Simulation summary

Compound & Space group & Case & Functional & Remark & Cell volume per atom [A^3/atom] & experiment \\
\hline
orthorhombic Zr3GaN & Cmcm, orthorhombic & -2% uniaxial strain parallel to [001] & DFT (PBEsol) & - & 16.6 & - \\
monoclinic Cd3Hg3S2Te4 & Pm, monoclinic & - & r2SCAN meta-GGA & - & 32.1 & - \\
orthorhombic GeBi2S2Te2 & Pmm2, orthorhombic & at p = 0.5 GPa & optB88-vdW & - & 31.4 & - \\
tetragonal ThCuPO & P4/nmm, tetragonal & - & GAM & - & 15.6 & - \\
KO & Cmce & - & r2SCAN meta-GGA & - & 18.9 & volume = 19.10 Å³/atom (diffraction) \\
tetragonal Fe3N2 & I4/mmm, tetragonal & FM state & DFT (PBEsol) & - & 8.8 & - \\
trigonal Eu2H3Cl & P-3m1, trigonal & +0.8% equibiaxial strain in (0001) & HSE06 hybrid DFT & - & 16.3 & - \\
cubic BiTlF6 & Fm-3m, cubic & - & PET-OMat-S (machine-learned potential) & - & 22.2 & - \\
rhombohedral Cd6Co & R-3, rhombohedral & - & HSE06 hybrid DFT & doubtful & 20.5 & - \\
hexagonal K2NbVS4 & P-6m2, hexagonal & - & DFT-LDA & - & 18.1 & - \\
tetragonal HfZnBi & I4/mmm, tetragonal & - & PET-OMAD-S (machine-learned potential) & - & 21.8 & - \\
Hf2CoIn & P4/mmm & - & DFT-LDA & doubtful & 17.4 & - \\
rhombohedral Ti3Mo2C2N3 & R3m, rhombohedral & at p = 8 GPa & DFT (PBEsol) & - & 9.5 & - \\
trigonal ThCu2Sb2 & P-3m1, trigonal & +0.75% equibiaxial strain in (0001) & SevenNet-l3i5 (machine-learned potential) & - & 24.2 & - \\
triclinic ordered PdTe0.5Se0.5S & P1, triclinic & 56% unlike-species pairs, P1 ordering & DFT (PBEsol) & - & 21.4 & - \\
triclinic Cs2CaSnO4 & P-1, triclinic & P-1-ordered & HSE06 hybrid DFT & - & 17.4 & - \\